Calculated properties

According to DFT (r2SCAN), HfVN2 (P4/mmm) has a volume per atom of 10 Å3/atom.

According to DFT (r2SCAN), Au4CuGa (Cmmm) has a volume per atom of 16 Å3/atom.

According to DFT (r2SCAN), CeAu4ZnGa (I-4m2, tetragonal) has a volume per atom of 19 Å3/atom.

At the BLYP level, La4PdPS2 (P2/m) shows a volume per atom of 29 Å3/atom.

At the PET-OMat-S (machine-learned potential) level, Au3Ag4In2 (C2/m, monoclinic) shows a volume per atom of 19 Å3/atom.

At the SOGGA level, Cs2CeI3Br3 (P1) shows a volume per atom of 40 Å3/atom.

According to SevenNet-l3i5 (machine-learned potential), CoNi2Cu (I4/mmm, tetragonal) has a volume per atom of 11 Å3/atom.

According to hybrid DFT (HSE06), Cu2Ag2Al3 (P1, triclinic) has a volume per atom of 15 Å3/atom.

According to SevenNet-0 (machine-learned potential), Mo6PtGa (Pm-3) has a volume per atom of 16 Å3/atom.

At the DFT (r2SCAN) level, MgCd3HgO5 (Cm, monoclinic) shows a volume per atom of 13 Å3/atom.

At the DFT-PBEsol level, RuRh4Al5 (P4/mmm, tetragonal) shows a volume per atom of 13 Å3/atom.

According to GAM, CaMgF4 (I4_1md, tetragonal) has a volume per atom of 14 Å3/atom.

According to MACE-MPA-0 (machine-learned potential), PtAlIn3Ga (I2_12_12_1, orthorhombic) has a volume per atom of 23 Å3/atom.

According to PBEsol+D3, Mg3CdHgSeTe4 (P1, triclinic) has a volume per atom of 32 Å3/atom.

According to MACE-MPA-0 (machine-learned potential), In2Sn2O7 (C2/m, monoclinic) has a volume per atom of 15 Å3/atom.

According to MACE-MPA-0+D3(BJ) (machine-learned potential), Ga12Sn3Sb6Te2S (Fmm2, orthorhombic) has a volume per atom of 28 Å3/atom.

At the DFT (LDA) level, Hf3TaS2Se6 (P2/m, monoclinic) shows a volume per atom of 22 Å3/atom.

According to r²SCAN+rVV10, MgMnF4 (C2/c) has a volume per atom of 11 Å3/atom.

At the DFT (r2SCAN) level, AlIn3Ge4O14 (R-3m, rhombohedral) shows a volume per atom of 10 Å3/atom.

At the DFT-PBEsol level, Mg2ZnCdSSe3 (Cm, monoclinic) shows a volume per atom of 25 Å3/atom.

According to DFT-PBEsol, HfCuZn (P-62m, hexagonal) has a volume per atom of 15 Å3/atom.

According to DFT (r2SCAN), Sc3ZnAl2 (P4/mmm, tetragonal) has a volume per atom of 19 Å3/atom.

According to DFT-PBEsol, MgHf4In5 (P4/mmm, tetragonal) has a volume per atom of 21 Å3/atom.

According to PET-OMat-S (machine-learned potential), MoInO4 (Cmmm, orthorhombic) has a volume per atom of 12 Å3/atom.

According to DFT-PBEsol, CrAg8 (I4/mmm) has a volume per atom of 17 Å3/atom.

At the DFT (r2SCAN) level, Rb2NaYCl6 (Fm-3m, cubic) shows a volume per atom of 30 Å3/atom.

According to DFT-PBEsol, Mo2HfTaC2N2 (C2/m, monoclinic) has a volume per atom of 11 Å3/atom.

At the DFT-PBEsol level, La5YAg4 (P4/mmm, tetragonal) shows a volume per atom of 28 Å3/atom.

At the PET-MAD-S 1.6 (machine-learned potential) level, HfZrNb2N4 (P3m1, trigonal) shows a volume per atom of 11 Å3/atom.

At the MACE-MPA-0+D3(BJ) (machine-learned potential) level, LiNbO3-type MgTiO3 shows a volume per atom of 10 Å3/atom. In the lab, MgTiO3 (R-3) shows a volume of 10.26 Å³/atom (diffraction).

According to DFT (r2SCAN), W5Ag2 (C2/m) has a volume per atom of 16 Å3/atom.

At the DFT (r2SCAN) level, CaMg5Ag2 (Immm, orthorhombic) shows a volume per atom of 23 Å3/atom.